First-principles data

Within PET-OMAD-S (machine-learned potential), trigonal ordered Ge₀.₁₂₅Si₀.₈₇₅ (P3m1) is found to have a cell volume per atom of 20.3 Å^3/atom.

When Zr2N2S (P-3m1) at ambient pressure is measured, the volume is 14.43 Å³/atom (diffraction). α-Zr₂N₂S (at 2 GPa) was studied in PET-OMAD-S (machine-learned potential), where its cell volume per atom equals 14.0 Å^3/atom.

When unstrained InP (F-43m) is measured, the volume is 25.03 Å³/atom (diffraction). zinc-blende InP (F4̄3m) (+0.75% uniaxial strain along [001]) was studied in DFT-LDA, where its cell volume per atom equals 24.7 Å^3/atom.

When unstrained IrO2 (P42/mnm) is measured, the volume is 10.68 Å³/atom (diffraction). Within MACE-MPA-0 (machine-learned potential), rutile IrO₂ (-1.2% biaxial strain in the (001) plane) is found to have a cell volume per atom of 10.9 Å^3/atom.